Calculated properties

At the MACE-MPA-0 (machine-learned potential) level, BeCd4Se3Te2 [Imm2, orthorhombic] shows a lowest zone-center optical phonon frequency (negative if imaginary) of 27.12 1/cm.

At the GLLB-SC level, GeSi7 [Pmm2, orthorhombic] shows a theoretical band gap Eg of 0.93 eV.

At the PBEsol level, CaNbNO2 [P4mm, tetragonal] shows a C33 of 83.92 GPa, a C44 of 41.13 GPa, an isotropic Poisson ratio (VRH) of 0.301, a polycrystalline longitudinal sound velocity of 6.068 km s⁻¹, a shear sound speed (polycrystalline) of 3.240 km s⁻¹ and a Debye characteristic temperature from elastic data of 454.0 K.

According to HISS, Cu2AlBS4 [I-4, tetragonal] has a theoretical direct band gap of 3.492 eV.

According to PET-OMAD-S (machine-learned potential), TlInS [Cmcm, orthorhombic] (under biaxial strain of -2.4% in the (001) plane, other dimensions fixed) has a strain energy of 8.286 meV atom⁻¹ and an average in-plane normal stress (+ tensile, − compressive) of -2.222 GPa.

At the TASK level, LiYAuIn [F-43m, cubic] shows a CBM effective mass of 0.46 mₑ.

According to MGGAC, GaAsS3Se [P1, triclinic] has a theoretical band gap Eg of 2.23 eV.

At the r2SCAN+D3(BJ) level, ZnSiN2 [R3m, rhombohedral] ((10-10)-plane biaxial strain: -1.5%) shows a strain energy of 5.991 meV atom⁻¹ and an average in-plane normal stress (+ tensile, − compressive) of -6.154 GPa.

According to MACE-MPA-0 (machine-learned potential), YTiCu [P4/nmm, tetragonal] has a heat of formation of -0.05 eV/atom.

According to r2SCAN, InGaPSb [Pmm2, orthorhombic] ((100)-plane biaxial strain: +3%) (remark: without LO-TO splitting) has an ω_max(Γ) of 291 1/cm.

In experiments on unstrained SnS2 (P-3m1), the highest zone-centre phonon is 339 cm⁻¹ (single crystal, room-temperature far-infrared reflectivity). At the PET-MAD-S 1.6 (machine-learned potential) level, SnS2 [Pnnm, orthorhombic] (lattice parameters set to PbS2 values) (remark: without LO-TO splitting) shows an ω_max(Γ) of 470 1/cm.

At the LDA level, Nb3Mo2WRu3Ni3 [P-1, triclinic] shows a theoretical band gap Eg of 0.00 eV.